{"compound": "Sr2WO4", "space_group": "I4/mmm", "system": "+3% equibiaxial strain in (100)", "method": "r²SCAN", "atomic volume [Å³/atom]": 14.7}
{"compound": "Hf2ZrO", "space_group": "Cc", "system": "+1% equibiaxial strain in (001)", "method": "HSE06", "atomic volume [Å³/atom]": 17.7}
{"compound": "WCrNi6", "space_group": "Pmm2", "method": "PBEsol", "atomic volume [Å³/atom]": 11.0}
{"compound": "C3H12GaN", "space_group": "R3m", "system": "pressure: 2 GPa", "method": "HSE06+D3", "cell parameter a [Å]": 8.721, "unit-cell parameter c [Å]": 6.289, "calculated density [g/cm^3]": 1.586, "nearest-neighbor distance averaged over all atoms [Å]": 1.221, "min. H–1NN distance [Å]": 1.089, "largest H–ligand distance in the first coordination shell [Å]": 1.555, "measured": "C3H12GaN (R3m) at ambient pressure: a = 9.297, c = 6.665 Å (150 K, diffraction)"}
{"compound": "tetragonal lanthanum vanadate", "system": "under uniaxial strain of -2% in the [100] direction", "method": "HSE06", "calculated minimum vertical band gap [eV]": 4.573}
{"compound": "Cr3Rh13", "space_group": "Amm2", "system": "pressure: 8 GPa", "method": "PBEsol", "remark": "doubtful", "electronic DOS in a window of about ±0.4 eV centered on the Fermi energy [states/eV per atom]": 1.147, "DOS spin polarization near EF [%]": 0.45, "largest atomic spin magnetic moment [μB]": 1.031}
{"compound": "Rh7In", "space_group": "Fm-3m", "method": "LDA", "remark": "doubtful: it includes the strain energy of another functional's geometry", "heat of formation [eV per atom]": -0.06}
{"compound": "BaAgAlF6", "space_group": "P312", "system": "pressure: 1.5 GPa", "method": "HSE06", "calculated energy band gap [eV]": 5.08}
{"compound": "ZnAs2", "space_group": "I4122", "method": "r²SCAN", "calculated density [g/cm^3]": 5.552, "nearest-neighbor distance averaged over all atoms [Å]": 2.474, "cell parameter a [Å]": 7.649, "unit-cell parameter c [Å]": 4.401, "shortest Zn–X distance (X any atom) [Å]": 2.554, "measured": "ZnAs2 (monoclinic, P21/c): density = 4.94 g/cm³"}
{"compound": "C8H7NO2", "space_group": "P21", "method": "rVV10", "remark": "doubtful", "electron effective mass m* [m_0]": 4.07}
{"compound": "In3AlNSb3", "space_group": "P3m1", "method": "HSE06", "remark": "without LO-TO splitting", "highest optical phonon frequency at Γ [cm-1]": 520}
{"compound": "Au6CdSb", "space_group": "Pmm2", "method": "r²SCAN", "atomic volume [Å³/atom]": 18.7}
{"compound": "CH3Cl", "space_group": "Cmc21", "system": "pressure: 6 GPa", "method": "r2SCAN+rVV10", "calculated minimum vertical band gap [eV]": 6.248}
{"compound": "ordered Mg0.5Hg0.5S0.75Te0.25", "space_group": "R3m", "method": "PBEsol", "atomic volume [Å³/atom]": 26.5}
{"compound": "Nb2MoO8", "space_group": "Cmm2", "method": "MS-PBEl", "calculated minimum vertical band gap [eV]": 1.961}
{"compound": "ordered NaTaSe1.5S0.5", "space_group": "P3m1", "system": "-1% equibiaxial strain in (0001)", "method": "PBEsol", "strain energy Es [meV per atom]": 2.293, "⟨σ∥⟩ (tension positive) [GPa]": -1.797}